First-principles data

orthorhombic silver niobate (AgNbO₃) (Pbcm) was studied in PBE0, where its calculated band gap equals 4.11 eV. In the lab, it shows a band gap of 2.8 eV (polycrystal, UV-vis absorption).
orthorhombic CsYZnSe₃ (Cmcm) (after r2SCAN+rVV10 structural relaxation) was studied in G₀W₀@r²SCAN, where its calculated band gap equals 3.81 eV. As measured, it has an optical gap of 2.29 eV (orthorhombic, (001) face).
calcite-type gallium borate (R3̄c) (r2SCAN-optimized structure) was studied in HSE06 with spin-orbit coupling, where its calculated band gap equals 6.25 eV.
Within QSGW, beta-GaS (P63/mmc) (on the r2SCAN+rVV10 structure) is found to have a calculated band gap of 3.34 eV. Measurements on GaS (P63/mmc) find a band gap of 2.5 eV.
spinel cadmium indium sulfide (r2SCAN-optimized structure) was studied in an optimally tuned hybrid with spin-orbit coupling, where its calculated band gap equals 2.47 eV. Experimentally, it has a band gap of 2.2 eV (spinel, 298 K, indirect).
Within HSE06, monoclinic Li₂MoO₃(TeO₃) (P2₁/c) (r2SCAN-optimized structure) is found to have a calculated band gap of 4.26 eV.
monoclinic aluminum molybdate was studied in r²SCAN0, where its calculated band gap equals 6.62 eV.
CaZn2P2 (P-3m1) was studied in RPBE, where its calculated band gap equals 0.98 eV.
neodymium orthoferrite (NdFeO₃) was studied in HSE06+D3 (remark: 4f levels left out), where its calculated band gap equals 3.63 eV. Experiment gives it an optical gap of 2.06 eV (orthorhombic).
cubic aluminum antimonide was studied in B3LYP, where its calculated band gap equals 2.25 eV. When AlSb (F-43m) is measured, the band gap is 1.68 eV (27 K).
Ca2MgSi2O7 (P-421m) was studied in HSE06+D3, where its calculated band gap equals 6.40 eV. In experiments on it, the optical gap is 7.0 eV (roughly, between 10 K and room temperature, from the excitation spectra of Eu²⁺).
tetragonal InPS₄ (I4̄) was studied in HSE06, where its calculated band gap equals 3.58 eV. Experiment gives it a band gap of 3.44 eV.
gamma-copper(I) iodide was studied in HSE06+D3, where its calculated band gap equals 2.74 eV. Measurements on CuI (F-43m) find a band gap of 3.0 eV (approximate).
Within r²SCAN0, orthorhombic cesium sulfate is found to have a calculated band gap of 8.26 eV.
Within OFR2, orthorhombic AgTe (Pnma) is found to have a calculated band gap of 0.46 eV. In the lab, it shows a band gap of 0.73 eV (orthorhombic).
Within vdW-DF3-opt2, beta-Ga2O3 (C2/m) is found to have a calculated band gap of 2.12 eV. Experiment gives it a band gap of 4.8 eV (approximate).
CsSc(SeO3)2 (Pnma) was studied in RPBE (remark: it relaxed far from the starting structure), where its calculated band gap equals 4.11 eV. When CsSc(SeO3)2 (Pnma) is measured, the optical gap is 5.2 eV (298 K, UV-vis diffuse reflectance).
Within B3LYP, orthoferrite SmFeO3 (Pnma) (remark: 4f levels left out) is found to have a calculated band gap of 3.52 eV. Experiment gives SmFeO3 (Pnma) an optical gap of 2.06 eV.
Within DD-RSH-CAM with spin-orbit coupling, monoclinic ZnB₁₂O₁₄(OH)₁₀ (P2₁/c) (after r2SCAN+rVV10 structural relaxation) is found to have a calculated band gap of 11.09 eV.
Within HSE06 with spin-orbit coupling, tetragonal Ba₃InS₄Cl (I4/mcm) (after r2SCAN+rVV10 structural relaxation) is found to have a calculated band gap of 3.83 eV.
inverse spinel iron orthotitanate (Imma) was studied in r²SCAN0, where its calculated band gap equals 2.26 eV. In the lab, Fe2TiO4 (Fd-3m) shows a band gap of 2.12 eV.
cubic gadolinium nitride (GdN) (Fm3̄m) was studied in HSE06, where its calculated band gap equals 0.00 eV. In the lab, GdN (Fm-3m) shows a band gap of 0.95 eV (film, 95 nm, optical absorption).
Within r²SCAN with its own U and V, orthorhombic Rb₂AgVS₄ (Fddd) (after r2SCAN+rVV10 structural relaxation) is found to have a calculated band gap of 1.97 eV.
Within vdW-DF3-opt2, B1 silver bromide is found to have a calculated band gap of 0.54 eV. Experimentally, it has a band gap of 2.68 eV (4.2 K, analysis of the indirect optical absorption edge).